Simulation summary

formula; space group; method; ΔHf [eV/atom]; lab value
lanthanum zirconate; No. 227; vdW-DF-cx; -3.63; formation enthalpy -4102 kJ/mol (powder, 298 K, high-temperature oxide melt drop solution calorimetry)